Computed values

Within r2SCAN, Cs2LiScF6 (Fm-3m) is found to have a high-frequency dielectric constant of 2.37, a wavenumber of the softest optical phonon of -18 1/cm and a highest vibrational frequency of 497 1/cm.
InVO4 (No. 141) was studied in r2SCAN, where its high-frequency dielectric constant equals 4.44, its wavenumber of the softest optical phonon equals 48 1/cm, its frequency of the highest optical mode at the Γ point (LO–TO splitting included) equals 953 1/cm and its width of the range with a negative dielectric constant within the 770–1250 cm⁻¹ window equals 156 1/cm.
Ti3O3N2 (No. 63) was studied in PBEsol, where its high-frequency dielectric constant equals 8.66, its lowest optical phonon frequency ω_opt(Γ) equals 128 1/cm, its frequency of the highest optical mode at the Γ point (LO–TO splitting included) equals 817 1/cm, its static birefringence equals 2.82 and its lowest polar phonon frequency equals 128 1/cm.
NaNbO2 (P63/mmc) was studied in r2SCAN, where its high-frequency dielectric constant equals 7.78, its lowest optical phonon frequency ω_opt(Γ) equals 79 1/cm and its frequency of the highest optical mode at the Γ point (LO–TO splitting included) equals 704 1/cm.
CdHfF6 (No. 148) was studied in r2SCAN, where its high-frequency dielectric constant equals 2.11, its lowest optical phonon frequency ω_opt(Γ) equals 70 1/cm and its frequency of the highest optical mode at the Γ point (LO–TO splitting included) equals 640 1/cm.
Within r2SCAN, Li2Pb2Te3 (No. 166) is found to have a high-frequency dielectric constant of 11.70.
In the lab, Ga2S3 (γ, F-43m) shows an electronic permittivity of 5.8 (298 K, infrared reflectivity). Within PBEsol, Ga2S3 (No. 44) is found to have a high-frequency dielectric constant of 6.30, a lowest optical phonon frequency ω_opt(Γ) of 77 1/cm, a frequency of the highest optical mode at the Γ point (LO–TO splitting included) of 427 1/cm and a total width of the hyperbolic bands of 137 1/cm.
Within r2SCAN, half-Heusler HfIrSb (F-43m) is found to have a high-frequency dielectric constant of 14.30, a lowest optical phonon frequency ω_opt(Γ) of 163 1/cm, a frequency of the highest optical mode at the Γ point (LO–TO splitting included) of 204 1/cm and an inverse effective dielectric constant (1/ε∞ − 1/ε_0) of 0.0201.
Within r2SCAN, Li2O2 (No. 2) is found to have a high-frequency dielectric constant of 2.73, a wavenumber of the softest optical phonon of 82 1/cm, a frequency of the highest optical mode at the Γ point (LO–TO splitting included) of 875 1/cm and an inverse effective dielectric constant (1/ε∞ − 1/ε_0) of 0.262.
Within r2SCAN, KSbTe2 (No. 43) is found to have a high-frequency dielectric constant of 9.21.
LiBF4 (Pmn21) was studied in r2SCAN, where its high-frequency dielectric constant equals 1.87, its wavenumber of the softest optical phonon equals 94 1/cm, its frequency of the highest optical mode at the Γ point (LO–TO splitting included) equals 1221 1/cm and its vibrational frequency of lithium moving in phase with its own copies equals 312 1/cm.
LuOBr (No. 129) was studied in r2SCAN, where its high-frequency dielectric constant equals 4.02.
Li2AlTeI3 (No. 8) was studied in r2SCAN, where its high-frequency dielectric constant equals 3.94.
LiInO2 (No. 141) was studied in r2SCAN, where its high-frequency dielectric constant equals 3.96, its wavenumber of the softest optical phonon equals 130 1/cm, its frequency of the highest optical mode at the Γ point (LO–TO splitting included) equals 672 1/cm and its vibrational frequency of lithium moving in phase with its own copies equals 302 1/cm.
In experiments on NdTaO4 (M-type fergusonite, I2/a, C2/c), the electronic permittivity is 4.57 (ceramic, 300 K, infrared reflectivity fit). Within PBEsol, NdTaO4 (No. 14) is found to have a high-frequency dielectric constant of 5.13, a lowest optical phonon frequency ω_opt(Γ) of 48 1/cm, a frequency of the highest optical mode at the Γ point (LO–TO splitting included) of 847 1/cm and a mean wavenumber of the polar vibrational modes of 131 1/cm.
Within r2SCAN, RbMgBr3 (P63/mmc) is found to have a high-frequency dielectric constant of 2.93.
Na2ZnSiS4 (I-4) was studied in r2SCAN, where its high-frequency dielectric constant equals 4.10, its lowest optical phonon frequency ω_opt(Γ) equals 80 1/cm, its frequency of the highest optical mode at the Γ point (LO–TO splitting included) equals 559 1/cm and its mean wavenumber of the polar vibrational modes equals 126 1/cm.
Within HSE06, orthorhombic LaGaO3 (No. 62) is found to have a high-frequency dielectric constant of 4.35, a wavenumber of the softest optical phonon of 78 1/cm and a highest vibrational frequency of 709 1/cm.
NaAuTe (P21/m) was studied in r2SCAN, where its high-frequency dielectric constant equals 6.77.
Within r2SCAN, Be2ThB2O7 (No. 62) is found to have a high-frequency dielectric constant of 3.84, a lowest optical phonon frequency ω_opt(Γ) of 68 1/cm, a frequency of the highest optical mode at the Γ point (LO–TO splitting included) of 1221 1/cm and a mean wavenumber of the polar vibrational modes of 128 1/cm.
Within r2SCAN, Na3CoH6 (No. 148) is found to have a high-frequency dielectric constant of 3.32, a lowest optical phonon frequency ω_opt(Γ) of 53 1/cm and a frequency of the highest optical mode at the Γ point (LO–TO splitting included) of 1971 1/cm.
PbBrCl (No. 62) was studied in r2SCAN, where its high-frequency dielectric constant equals 5.43.
Within r2SCAN, RbNaAl2Se4 (I422) is found to have a high-frequency dielectric constant of 4.64.
AlSiP (Imm2) was studied in HSE06, where its high-frequency dielectric constant equals 9.00, its lowest optical phonon frequency ω_opt(Γ) equals 142 1/cm and its frequency of the highest optical mode at the Γ point (LO–TO splitting included) equals 515 1/cm.
Within r2SCAN, Na7TaAs4 (Pmn21) is found to have a high-frequency dielectric constant of 6.60.
Within r2SCAN, Na2CuP (No. 63) is found to have a high-frequency dielectric constant of 8.74, a wavenumber of the softest optical phonon of 108 1/cm, a frequency of the highest optical mode at the Γ point (LO–TO splitting included) of 396 1/cm and a vibrational frequency of sodium moving in phase with its own copies of 158 1/cm.
CaNbO3(OH) (No. 29) was studied in r2SCAN, where its high-frequency dielectric constant equals 4.11, its lowest optical phonon frequency ω_opt(Γ) equals 58 1/cm, its frequency of the highest optical mode at the Γ point (LO–TO splitting included) equals 3369 1/cm and its mean wavenumber of the polar vibrational modes equals 169 1/cm.
BiTaO4 (No. 13) was studied in HSE06, where its high-frequency dielectric constant equals 5.35, its lowest optical phonon frequency ω_opt(Γ) equals 47 1/cm and its frequency of the highest optical mode at the Γ point (LO–TO splitting included) equals 794 1/cm.
RbAlF4 (No. 127) was studied in r2SCAN, where its high-frequency dielectric constant equals 2.02, its wavenumber of the softest optical phonon equals 48 1/cm, its frequency of the highest optical mode at the Γ point (LO–TO splitting included) equals 778 1/cm and its inverse effective dielectric constant (1/ε∞ − 1/ε_0) equals 0.336.
Within r2SCAN, monoclinic LuOF is found to have a high-frequency dielectric constant of 3.14, a lowest optical phonon frequency ω_opt(Γ) of 72 1/cm and a frequency of the highest optical mode at the Γ point (LO–TO splitting included) of 650 1/cm.
Within r2SCAN, BaCaSn (No. 62) is found to have a high-frequency dielectric constant of 14.14, a lowest optical phonon frequency ω_opt(Γ) of 53 1/cm and a frequency of the highest optical mode at the Γ point (LO–TO splitting included) of 178 1/cm.
Within r2SCAN, K2HgSe2 (No. 55) is found to have a high-frequency dielectric constant of 4.20.